First-principles data

LDA gives the (010) surface plane of Ir$_{5}$Rh$_{4}$ in No. 71 (8.1 Å film) a DOS within ~0.2 eV of E$_{F}$ of 1.406 states/eV per atom.

BLYP predicts that Ni$_{8}$CuAu in No. 12 has a net spin moment of 0.4 μ_B/atom.

HISS predicts that a 2D slab of Re₂SSe₃ in #2 (3-layer stack) has a calculated direct gap E$_{g}$,dir of 2.026 eV.

PBEsol predicts that a Si substitutional on Ge in wurtzite-stannite Cu$_{2}$HgGeS$_{4}$ (1 in 4) has a calculated energy gap between occupied and unoccupied states of 0.192 eV.

vdW-DF3-opt1 gives MoAl$_{5}$ in No. 15 a DOS within ~0.4 eV of E$_{F}$ of 0.268 states/eV per atom.

optB88-vdW predicts that a (111)-oriented surface of Rb₂WBr₆ in Fm-3m (d_slab = 6.0 Å) (remark: doubtful: it includes the strain energy of another functional's geometry) has a surface energy γ of 0.2 J/m².

PBEsol gives Ta3W2Mo in P4/mmm a DOS within ~0.4 eV of E$_{F}$ of 0.736 states/eV per atom.

optB86b-vdW predicts that Cr$_{2}$Se$_{3}$ in No. 163 has a DOS within ~0.4 eV of E$_{F}$ of 0.355 states/eV per atom and a largest local magnetic moment (spin contribution) of 3.042 μ_B. When Cr2Se3 (R-3) is measured, the ordered moment is 2.6 μB (for Cr, 6.5 K, quoted from the magnetic structure study of Adachi et al.).

r2SCAN gives BaPdIn in No. 12 a minimum interatomic distance of 2.714 angstrom.

MACE-MPA-0 (machine-learned potential) predicts that SrAs$_{2}$Se$_{4}$ in No. 1 has a bulk modulus B$_{0}$ of 16 GPa.

r2SCAN predicts that AgHg2InSe3S in Cm has a crystallographic density D$_{x}$ of 6.638 g cm⁻³, a mean nearest-neighbour distance of 2.565 angstrom, an a of 8.639 angstrom, a b-axis lattice constant of 8.620 angstrom, a unit-cell parameter c of 7.361 angstrom and a conventional unit-cell parameter β of 125.4 degrees.

rVV10 predicts that neutral antisite Se on the W sublattice (next to 4 S and 2 Se) in ordered WS$_{1.5}$Se$_{0.5}$ in No. 44 (24-atom cell, from the pure elements) has a defect formation enthalpy ΔH$_{f}$ of 5.6 eV.

EV93 gives NiVO4 in C2/c a net spin moment of 0.2 μ_B/atom.

PBEsol predicts that a neutral Cu vacancy defect (next to 4 Al and 8 Pt) in Pt$_{3}$Cu$_{2}$Al$_{3}$ in No. 99 (32-atom cell) has a DOS within ~0.4 eV of E$_{F}$ of 0.380 states/eV per atom.

N12 gives a neutral Ag vacancy defect (next to 8 Ag and 4 Al) in Ag$_{3}$Al in No. 15 (32-atom cell) a DOS within ~0.4 eV of E$_{F}$ of 0.304 states/eV per atom.

HSE06 gives a Pt substitutional on Ru (site 1 of 4) in Ru$_{4}$Rh in No. 164 (12.5% Pt) a DOS within ~0.4 eV of E$_{F}$ of 0.786 states/eV per atom.

r2SCAN gives ordered Ge$_{0.75}$Si$_{0.25}$ in No. 122 a calculated widest DOS gap near the Fermi level E$_{F}$ of 0.764 eV and a calculated energy gap between occupied and unoccupied states of 0.764 eV.

HSE06 gives AuAsO$_{4}$ in No. 82 an a of 6.042 angstrom, a unit-cell parameter c of 4.563 angstrom, a crystallographic density D$_{x}$ of 6.697 g cm⁻³, a mean nearest-neighbour distance of 1.750 angstrom and an average distance between As and its 4 nearest neighbours of 1.704 angstrom.

r2SCAN+rVV10 gives a neutral Co-on-Cr antisite in V4CrCo in P4/mmm (24-atom cell) a DOS within ~0.4 eV of E$_{F}$ of 1.025 states/eV per atom.

PBEsol gives In$_{3}$Al$_{2}$P$_{2}$As$_{3}$ in No. 44 a bulk modulus B$_{0}$ of 67 GPa.

HSE12s predicts that the (101) surface of Cr2Rh3Zn in P4/mmm (5.7 Å film) (remark: doubtful) has a work function Φ of 4.1 eV.

SevenNet-l3i5 (machine-learned potential) predicts that VMn$_{2}$Zn in No. 123 (remark: doubtful: it relaxed to a cell whose proportions differ from the given one's by over 8%) has a volume of 12 Å³ per atom.

r2SCAN predicts that neutral antisite Ni on the Pt sublattice in Co$_{2}$PtNi in No. 139 (36-atom cell, from the pure elements) has a defect formation enthalpy ΔH$_{f}$ of 0.5 eV.

rVV10 gives an As substitutional on P in MgNiP in No. 194 (1 in 8) (remark: doubtful: it includes the strain energy of another functional's geometry) a substitutional energy of 0.6 eV.

PBEsol gives the (11-20) surface of RhPd2In6 in P-3m1 (6.7 Å film) (remark: doubtful) a DOS within ~0.2 eV of E$_{F}$ of 0.524 states/eV per atom.

PBEsol gives the (010) surface plane of IrRh$_{2}$In$_{3}$ in No. 65 (19.7 Å film) a DOS within ~0.2 eV of E$_{F}$ of 0.444 states/eV per atom.

r2SCAN gives RuCoPbO$_{6}$ in No. 149 a volume of 12 Å³ per atom.

HISS predicts that the (001) surface plane of TaRhP in No. 62 (3.6 Å film) has a DOS within ~0.2 eV of E$_{F}$ of 0.521 states/eV per atom.

WC predicts that a neutral N vacancy defect (site 3 of 4) in TaMo$_{4}$CN$_{4}$ in No. 156 (40-atom cell) has a DOS within ~0.4 eV of E$_{F}$ of 0.375 states/eV per atom.

vdW-DF-cx predicts that the (100) surface plane of Sc$_{2}$Cr$_{2}$CSi$_{2}$ in No. 12 (4.2 Å film) has a work function Φ of 3.5 eV.

HLE17 gives Ga$_{2}$S$_{5}$ in No. 87 an effective mass of electrons of 0.45 m_0.

r2SCAN predicts that InSb-I has an a of 6.555 angstrom. In the lab, InSb (F-43m) shows a = 6.479 Å (298 K).